1. CuBO2 (P21/c): WC (remark: doubtful: it includes the strain energy of another functional's geometry) energy of formation -1.53 eV per atom
2. MoHfC2 (P-3m1): DFT (LDA) energy of formation -0.14 eV per atom
3. MoHfS4 (Cmmm): SCAN (remark: doubtful: it includes the strain energy of another functional's geometry) energy of formation -1.00 eV per atom
4. CuScS2 (Pmn21): DFT-PBE energy of formation -1.12 eV per atom
5. VMoTe2 (P-3m1): DFT-PBE (remark: doubtful) energy of formation 0.01 eV per atom
6. RuCoNi2 (F-43m): optB88-vdW (remark: doubtful: it includes the strain energy of another functional's geometry) energy of formation 0.23 eV per atom
7. ordered Al0.5In1.5O3 (R-3): MACE-MPA-0 (machine-learned potential) energy of formation -2.02 eV per atom
8. NaSn2 (I4/mmm): PBE+D3(BJ) energy of formation -0.16 eV per atom [experimental value: NaSn2 (C2/m): formation enthalpy -62.75 kJ/mol (298 K, acid solution calorimetry)]
9. Hg2PI (P3m1): SevenNet-0 (machine-learned potential) energy of formation 0.07 eV per atom
10. YCo6Ge6 (Cmcm): DFT-PBE energy of formation -0.34 eV per atom
11. ordered ZnTe0.75S0.25 (Cm): PET-OMat-S+D3(BJ) (machine-learned potential) energy of formation -0.46 eV per atom
12. cobalt(II) iodide (P4/mmm): MACE-MPA-0 (machine-learned potential) (remark: not the ground state; doubtful: it includes the strain energy of another functional's geometry) energy of formation 0.21 eV per atom [experimental value: CoI2 (CdI2 type, P-3m1): formation enthalpy -21 kcal/mol (298 K)]